Calculated properties

| Formula | Symmetry | System | experiment | Theory | Remark | Result |
|---|---|---|---|---|---|---|
| trigonal Al3BGaIn4N12Sc3 | #143 | neutral In vacancy defect (site 3 of 4), 24-atom simulation cell | - | PBEsol0 | - | calculated gap between the highest occupied and lowest unoccupied levels 1.846 eV; net μ_spin per cell 3 μB; largest single-site spin moment (m_max) 0.652 μB |
| BiSbSe2Te | R3m | Br substituting for Te, 1 in 7 | - | r2SCAN+D3(BJ) | - | a-axis length 4.210 Å; unit-cell parameter c 29.41 Å; mean distance between the dopant and its 3 nearest neighbours 3.075 Å; atomic volume change ΔΩ/Ω0 0.746 % |
| PbGeO3 | Cm | - | - | SevenNet-l3i5 (machine-learned potential) | - | E_form -1.28 eV per atom |
| trigonal Ga2SeTe | #164 | - | - | PBE+D3(BJ) | - | orientationally averaged effective hole mass (harmonic average) 0.131 m_0 |
| Pt2SSe2Te | Cm | (010) surface, 7.6 Å film | - | DFT (PBE) | - | work function Φ 5.01 eV |
| monoclinic CdO6Sn4Zn | #8 | - | - | DFT (PBE) | - | mean separation ⟨d⟩ between cadmium and its 4 closest neighbors 2.327 Å; mean separation ⟨d⟩ between zinc and its 4 closest neighbors 2.111 Å |
| AsP2Si3 | - | 2D sheet | - | DFT-LDA | - | E_form -0.07 eV per atom |
| monoclinic gallia (100) surface | - | 17.7 Å thick layer | - | DFT-LDA | - | specific surface energy 0.74 J/m² |
| orthorhombic BaFe2S3 | #63 | - | volume = 21.70 Å³/atom (diffraction) | DFT (PBE) | doubtful | mean atomic volume 20.2 A^3/atom |
| rhombohedral Cl2CsNa (11-20) surface | #166 | 4.4 Å thick layer | - | SCAN | - | electron affinity 0.92 eV |
| Pb2SSe | - | 2D sheet | - | DFT (PBEsol) | - | average nearest-neighbor distance ⟨dNN⟩ 2.732 Å; vertical height h between the lowest and highest atoms 2.854 Å; a-axis length 6.018 Å; lattice constant b 6.019 Å; mean separation ⟨d⟩ between selenium and its 5 closest neighbors 2.969 Å; mean separation ⟨d⟩ between sulfur and its 5 closest neighbors 2.941 Å |
| monoclinic AsGa2P | #8 | neutral As vacancy defect (site 2 of 2), relative to the pure elements, supercell of 32 atoms | - | r2SCAN+D3(BJ)-ATM+SOC | doubtful: it includes the strain energy of another functional's geometry | defect formation energy 3.98 eV |
| NaMgVO4 | Cmcm | - | - | DFT (PBE) | - | calculated density 3.130 g/cm³; average nearest-neighbor distance ⟨dNN⟩ 1.840 Å; a-axis length 5.679 Å; lattice constant b 8.878 Å; unit-cell parameter c 6.828 Å; mean separation ⟨d⟩ between sodium and its 4 closest neighbors 2.339 Å |
| tetragonal CuO2Sn | #99 | 2D sheet, 3-layer slab | - | PBE+D3+U+SOC | - | calculated VBM–CBM gap 0.00 eV |
| B19 PtTi (001) surface | - | 14.5 Å thick layer | - | r2SCAN meta-GGA | - | electronic density of states near the Fermi level (within about 0.2 eV) 0.871 states/eV per atom |
| Pb4SnSe5 | R-3m | - | - | DFT-LDA | - | mean atomic volume 26.7 A^3/atom |